r²SCAN run on SrTa4O11 (P6322) finished: mean atomic volume = 13.1 A^3/atom [expt.: volume = 13.05 Å³/atom (295 K, diffraction)]